Simulation summary

According to r2SCAN+rVV10, Y2Mn2Te5 (Cm) has a volume per atom of 32.8 Å³ per atom.

According to r2SCAN+rVV10, Hg3As4O12Br2 (P-1) has a volume per atom of 13.7 Å³ per atom.

According to DFT-r2SCAN, ScAlTiO5 (P4/nmm) has a volume per atom of 11.9 Å³ per atom.

At the DFT-r2SCAN level, FeSiN2 (Pna21) shows a volume per atom of 10.3 Å³ per atom.

At the DFT-r2SCAN level, NiTi4N3 (P63/mmc) shows a volume per atom of 10.7 Å³ per atom.

According to DFT-r2SCAN, TaW2Ge (P42/mmc) has a volume per atom of 15.7 Å³ per atom.

At the r2SCAN+rVV10 level, Ag4MnO3S (P1) shows a volume per atom of 14.8 Å³ per atom.

At the r2SCAN+rVV10 level, Sc2Te3 (P-31m) shows a volume per atom of 29.9 Å³ per atom. In the lab, Sc2Te3 (Fddd) shows a volume of 29.41 Å³/atom (298 K, diffraction).

At the HSE06+D3 level, LiBaMgSbTe (Pnma) shows a volume per atom of 28.3 Å³ per atom.

At the r2SCAN+rVV10 level, vanadium pentoxide (Cmm2) (non-spin-polarized) shows a volume per atom of 12.2 Å³ per atom. Experimentally, V2O5 (Pmmn) has a volume of 12.80 Å³/atom (292 K, diffraction).

According to r2SCAN+rVV10, CrNb2Se4 (C2/m) has a volume per atom of 19.6 Å³ per atom. In experiments on it, the volume is 19.17 Å³/atom (diffraction).

According to DFT-r2SCAN, GdSc3O6 (Ibca) has a volume per atom of 12.8 Å³ per atom.

According to DFT-r2SCAN, Na2BeO2 (Ibam) has a volume per atom of 10.1 Å³ per atom. Experimentally, Na2BeO2 (P21) has a volume of 11.89 Å³/atom (diffraction).

According to DFT-r2SCAN, ReMnGe2 (P21) has a volume per atom of 14.6 Å³ per atom.

According to r2SCAN+rVV10, calcium metavanadate (Pbcn) has a volume per atom of 11.1 Å³ per atom.

At the DFT-r2SCAN level, HfTiFe3Ga (R3m) shows a volume per atom of 14.2 Å³ per atom.

According to DFT-PBEsol, Cr5CoGa3 (I4mm) has a volume per atom of 12.0 Å³ per atom.

According to DFT-r2SCAN, AgScMoO5 (Pnma) has a volume per atom of 13.7 Å³ per atom.

At the DFT-r2SCAN level, RhTe3 (Pnnm) shows a volume per atom of 26.3 Å³ per atom.

At the optB86b-vdW level, tellurium dioxide (I-42d) shows a volume per atom of 14.5 Å³ per atom. As measured, TeO2 (P41212) has a volume of 14.70 Å³/atom (diffraction).

At the r2SCAN+rVV10 level, MgMo2Se7 (P21) shows a volume per atom of 22.5 Å³ per atom.

According to DFT-HSE06, GeWO4 (C2/m) has a volume per atom of 10.1 Å³ per atom.

According to DFT-HSE06, NiScRhO5 (Cc) has a volume per atom of 10.9 Å³ per atom.

According to DFT-r2SCAN, Ni3Pd5Se (Amm2) has a volume per atom of 14.5 Å³ per atom.